r2SCAN+rVV10 predicts that a (10-10) slab of cadmium hydroxychloride [#186] has an electron affinity at the semilocal level of 4.68 eV and an ionisation potential from a semi-local functional of 7.77 eV.

HSE06 predicts that TaO(AsO4) [P41212] has a calculated band gap of 5.10 eV.

r²SCAN gives Ba2FeCu3As4 [P42/mcm] a ρ of 6.43 g/cm^3, an energy relative to the most stable decomposition products of 6 meV atom⁻¹, a cohesive energy (E_coh) of 3.84 eV/atom and a DOS(E_F) of 0.36 per eV per atom.

r2SCANh predicts that Ti11Zr3Au2Sr16O48 [#1] has a calculated band gap of 1.50 eV.

r²SCAN gives LiNiVO4 [P4122] a ρ of 4.40 g/cm^3, an energy relative to the most stable decomposition products of -9 meV atom⁻¹ and a cohesive energy (E_coh) of 5.38 eV/atom. In experiments on LiNiVO4 (spinel, Fd-3m), the density is 4.328 g/cm³ (X-ray density).

r²SCAN predicts that a (11-1) slab of LuYO4 [#8] has a γ_surf of 1.02 J/m2.

r²SCAN gives a (131) slab of lithium stannate [#12] a γ_surf of 0.95 J/m2.

HSE06 gives beryllium silicate [#122] a calculated band gap of 8.05 eV. When Be2SiO4 (R-3) is measured, the band gap is 8.5 eV (single crystal, 300 K, estimate from VUV reflection and luminescence excitation spectra).

r²SCAN predicts that AlCo2Ta2Sb [#122] has a cell volume per atom of 16.4 A^3/atom.

HSE06 predicts that β-Li2TiO3 [C2/c] has a calculated band gap of 4.76 eV.

r2SCAN+rVV10 predicts that a (041) slab of BiSn2Ba2 [#65] has a γ_surf of 0.52 J/m2.

HSE06 gives corundum-type iridium(III) oxide (treated as non-magnetic) a formation energy per atom of -0.45 eV/atom.

r2SCAN+rVV10 predicts that Li10Ca4CdSi5S20 [I222] has an energy relative to the most stable decomposition products of 28 meV atom⁻¹.

PBE0 gives KBaVO4 [Pnma] a net spin moment of 0.00 μ_B/atom.

r²SCAN predicts that Fe5Ga3 [Cmmm] has a G of 51 GPa and a Young's modulus (Y) of 138 GPa.

r2SCAN+rVV10 predicts that Ga4Pt3Cs [#166] has a ρ of 9.50 g/cm^3, an energy relative to the most stable decomposition products of 125 meV atom⁻¹, a cohesive energy (E_coh) of 4.36 eV/atom and a DOS(E_F) of 0.38 per eV per atom.

r²SCAN gives LiP3H2 [Pna21] a formation energy per atom of -0.23 eV/atom.

HSE06 gives MgRuS2O8 [#12] a calculated lowest direct bandgap of 3.49 eV, a calculated energy gap including spin-orbit interaction of 3.45 eV, a ρ of 3.92 g/cm^3 and an energy relative to the most stable decomposition products of 50 meV atom⁻¹.

HSE06 predicts that Bi2SiO4S [#29] has a calculated band gap of 3.28 eV.

HSE06 predicts that Tb2BaO4 [#63] (remark: 4f levels left out) has a calculated lowest direct bandgap of 4.33 eV.

r²SCAN predicts that the (001) surface of α-WB [I41/amd] has a γ_surf of 2.72 J/m2.

r2SCAN+U gives Ni3Co2O6 [C2/m] (remark: the magnetic order is undecided) a maximum magnetic moment on an individual atom of 1.67 μB and an energy by which FM order is favored over the best competing order of -48.7 meV per magnetic atom.

r2SCAN+rVV10 predicts that a (0001) slab of CsC4 [#166] has a γ_surf of 0.13 J/m2.

r2SCAN+rVV10 predicts that a (001) slab of GaCo8Ca3SrKGe7 [#129] has a γ_surf of 0.16 J/m2.